First-principles data

CuAlHfTiO6 [R3] by GW (G₀W₀@PBEsol) -> calculated band gap 2.08 eV
ordered Ge0.5Si0.5O2 [I4_1md, No. 109] by HSE06@PBE -> calculated band gap 4.99 eV
ellisite (Tl3AsS3) by r2SCAN -> calculated band gap 1.32 eV
Pt3Si2 [Cmcm] by WC -> calculated band gap 0.00 eV
ordered HgS0.5Se0.5(11-20) surface [P3m1, No. 156], 6.4 Å thick by PBEsol -> calculated band gap 1.20 eV
GaTlSeTe [R3m, No. 160], two-dimensional crystal, 1-layer-thick film by PBEsol+D3 -> calculated band gap 1.42 eV
SnMn6YSi3Ge2 [P-6m2, No. 187] by PBEsol -> calculated band gap 0.00 eV
Janus SnSSe [P3m1], sheet, 5 layers by HSEsol -> calculated band gap 0.91 eV; vs lab value: SnSSe (alloy, P-3m1): band gap = 1.59 eV (nanostructure, diffuse reflectance)
GaS, two-dimensional crystal by PBEsol -> calculated band gap 2.27 eV
In2NP(11-20) surface [P3m1, No. 156], 7.8 Å thick by PBE -> calculated band gap 0.65 eV
Nowotny–Juza ZnLiAs by WC -> calculated band gap 0.40 eV; vs lab value: band gap = 1.51 eV
Na2MgSe2 [P-4m2] by PBE0 -> calculated band gap 3.98 eV